Simulation summary

Ba$_2$BiO$_6$Os (space group #148) | r²SCAN | mean atomic volume 15.4 Å3/atom
Cu$_5$La$_2$Ni$_5$ (space group #47) | r²SCAN | mean atomic volume 14.5 Å3/atom
Cr$_2$MgTe$_4$ (space group #227) | r2SCAN+rVV10 | mean atomic volume 27.7 Å3/atom
monoclinic EuI$_2$ | r2SCAN+rVV10 | mean atomic volume 39.8 Å3/atom; vs experiment: volume = 41.04 Å³/atom (diffraction)